According to MS2, fluorite CdF2 [No. 225] has an average volume per atom of 13.0 Å³ per atom. When it is measured, the volume is 13.03 Å³/atom (diffraction).

At the GFN1-xTB (tight binding) level, SiGe [R3m] (-1% biaxial strain in the (11-20) plane) shows a total energy per atom referenced to zero strain of 2.197 meV per atom and an average in-plane stress (tensile positive) of -1.531 GPa.

According to r2SCAN+rVV10, PtMoS2Te2 [No. 187] has a calculated energy band gap of 0.00 eV.

According to LDA, Ru2FeSn [No. 225] (+2.4% (001) biaxial strain) has a calculated energy band gap of 0.00 eV.